1. α-Ta$_2$C: DFT (LDA) formation energy -0.65 eV per atom [expt.: formation enthalpy = -51 kcal/mol (298 K)]
2. tetragonal ordered BaMg$_{0.125}$Zn$_{0.875}$AsF in #119: r2SCANh formation energy -2.18 eV per atom
3. monoclinic Sc$_6$As$_2$S (310) in #12: RPBE adsorption energy of O by RPBE -3.49 eV, adsorption energy of CO by RPBE -3.38 eV, adsorption energy of O less that of CO by RPBE -0.11 eV
4. β-Pb$_3$V$_2$O$_8$: DFT-r2SCAN theoretical band gap 3.25 eV
5. Zr3O in R32: DFT-r2SCAN volume 18.0 Å³ per atom [expt.: Zr3O (R-3c): volume = 17.83 Å³/atom (diffraction)]
6. tetragonal intermetallic FeAl (110) in #123: DFT-r2SCAN work function 4.52 eV
7. tetragonal intermetallic Hf$_2$Be$_2$Ga (111) in #127: DFT-r2SCAN surface energy 2.39 J/m²
8. orthorhombic Sr$_2$Ni$_9$Ge (strontium nickel germanide) in #65: DFT-r2SCAN energy of the cheapest swap of two unlike atoms -0.04 eV
9. triclinic CaCO$_3$ (10$\bar{1}$) in #2: DFT-r2SCAN surface energy 0.55 J/m² [expt.: CaCO3 (R-3c): surface energy = 0.23 J/m² (experimental)]
10. tetragonal Co$_2$B (cobalt boride) in #140, (111) surface: DFT-r2SCAN work function 4.70 eV
11. Sc2V3O8 in C2/m: DFT-r2SCAN volume 10.8 Å³ per atom
12. monoclinic CsLaP$_2$S$_6$ in #14: DFT-HSE06 theoretical least direct gap 3.96 eV